DFT-HSE06 gives rutile-type magnesium hydride (at p = 1.5 GPa) a calculated lowest direct band-gap energy E_dir of 5.951 eV. B3LYP predicts that GaAl5N6 [P31m] has a calculated lowest direct band-gap energy E_dir of 5.737 eV. HISS predicts that trigonal Sr₂CN₂F₂ [P-3m1] (+0.5% axial strain in the [1-100] direction) has a calculated lowest direct band-gap energy E_dir of 5.566 eV, a strain energy E_s of 0.097 meV per atom and a tension-positive uniaxial stress of 0.371 GPa. DFT-HSE06 gives triclinic CaHfSe₃ (calcium hafnium selenide) [P-1] a calculated lowest direct band-gap energy E_dir of 1.100 eV. As measured, MgZn2O3 (alloy, P63mc) has a band gap of 3.99 eV (film, optical transmission). M06-SX gives tetragonal MgZn₂O₃ (magnesium zinc oxide) [I-4m2] (at p = 5 GPa) a calculated lowest direct band-gap energy E_dir of 3.575 eV. DFT-PBEsol predicts that orthorhombic HfAuAgLi₂S₄ [I222] has a calculated lowest direct band-gap energy E_dir of 1.839 eV. DFT-HSE06 gives rhombohedral CaY₂SnO₆ (calcium yttrium tin oxide) [R3] (under biaxial strain of +1.5% in the (10-10) plane) a calculated lowest direct band-gap energy E_dir of 5.371 eV, a strain energy E_s of 4.160 meV per atom and a mean biaxial stress (tension positive) of 3.182 GPa. HLE16 predicts that triclinic Cd₅ZnS₄Te₂ [P1] has a calculated lowest direct band-gap energy E_dir of 1.664 eV. HISS gives tetragonal Y₂MgSiN₄ [I-42m] a calculated lowest direct band-gap energy E_dir of 3.924 eV. DD-RSH-CAM gives tetragonal Al₂SiS [I-42d] a calculated lowest direct band-gap energy E_dir of 2.134 eV. Measurements on NbNO (P21/c) find a band gap of 2.1 eV (film). DFT-HSE06 gives tetragonal NbNO [I4₁md] a calculated lowest direct band-gap energy E_dir of 2.487 eV. DFT-r2SCAN gives tetragonal SnMg₂SiN₄ [I-42m] a calculated lowest direct band-gap energy E_dir of 2.375 eV.